First-principles data

molybdenum borocarbide (Mo₂BC) [Cmcm] by r2SCAN meta-GGA -> calculated band gap 0.00 eV [measured: band gap = 0 eV (a metal, no gap)]
In3AlP4 [R-3m] by HSE06 hybrid DFT -> calculated band gap 0.00 eV [measured: In3AlP4 (alloy, P63mc): band gap = 2.05 eV (nanostructure, 300 K, cathodoluminescence)]
(101) V₆Ga₂C surface [I4/mmm], film 4.4 angstroms in thickness by HSE06 hybrid DFT -> calculated band gap 0.00 eV
In2GaAlSe6 [C2/c], (010) surface, 8.2 Å film by HSE06 hybrid DFT -> calculated band gap 1.37 eV